Simulation summary

crystal  symmetry  system  lab value  functional  remark  result
Ba3Al2Pb2  Immm  -  -  LDA (VWN)  -  calculated E_gap 0.00 eV
ordered CdS₀.₅Se₀.₂₅Te₀.₂₅  Pm  -  -  PBE  doubtful: it includes the strain energy of another functional's geometry  formation enthalpy -0.56 eV atom⁻¹
BiSbO₄  P-1  pressure: 5 GPa  -  revTPSS  doubtful: it includes the strain energy of another functional's geometry  enthalpy difference with respect to the P-4m2 structure -277.1 meV per atom
GaGe₂SbTe₅  P3m1  -  -  rVV10  -  mean atomic volume 29.9 Å³ per atom
MgGeN₂  P3m1  +3% [0001] uniaxial strain  -  PBEsol  -  E_strain 8.246 meV per atom; σ_uniaxial (tensile > 0) 7.388 GPa
spinel CdAl₂S₄  -  -  CdAl2S4 (I-4): band gap 3.82 eV (single crystal, 295 K, transmittance and reflectance)  PBEsol+D3(BJ)  -  calculated direct gap E_g,dir 2.345 eV
ScInAl2N4  Pm  +3.6% uniaxial strain along [010], other dimensions held  -  PBE  -  E_strain 12.94 meV per atom; σ_uniaxial (tensile > 0) 8.915 GPa
Y₂AsPSe₈  I-4m2  -  -  vdW-DF-cx  doubtful  density of states within about 0.4 eV of the Fermi energy 0.348 states/eV per atom
ScAsSe₂Te  -  freestanding sheet, in the ScSbSe₂Te lattice  -  PBEsol  doubtful  conduction band minimum below the vacuum level 4.66 eV
Sn₂SiGe₃  P3m1  -  -  PBEsol  doubtful  density of states within about 0.2 eV of the Fermi energy 0.042 states/eV per atom
InMnO3  P63/mmc  -  InMnO3 (P63cm): ordered moment 3.25 μB (for Mn, at 1.5 K, by neutron diffraction, on a powder)  HSE06  not the ground state  largest atomic spin magnetic moment 3.326 μ_B
PtNiSi2  P4mm  -  -  PBEsol  -  density of states within about 0.2 eV of the Fermi energy 0.258 states/eV per atom; average band velocity magnitude at E_F 5.492 10⁵ m/s
Al2PAs  R3m  -  -  r2SCAN+rVV10  -  conduction-band effective mass 0.32 m_0
WN  P6₃/mmc  -  WN (hexagonal, P-6m2): density 15940 kg/m³, or 15.94 g/cm³  LDA  -  mass per unit volume 16.86 g/cc; nearest-neighbor distance averaged over all atoms 2.142 Å; a 2.813 Å; c lattice constant 11.38 Å; mean distance between the tungsten site and the 6 closest atoms 2.159 Å
HfNbC₂  P4/mmm  ε_biax = -1.6% in the (100) plane  -  r2SCAN  -  density of states within about 0.2 eV of the Fermi energy 0.274 states/eV per atom; average band velocity magnitude at E_F 7.664 10⁵ m/s; E_strain 12.49 meV per atom; average in-plane normal stress (+ tensile, − compressive) -10.54 GPa
α-quartz SiO₂  P3₂21  -  volume 12.55 Å³/atom (diffraction)  LDA  -  mean atomic volume 12.1 Å³ per atom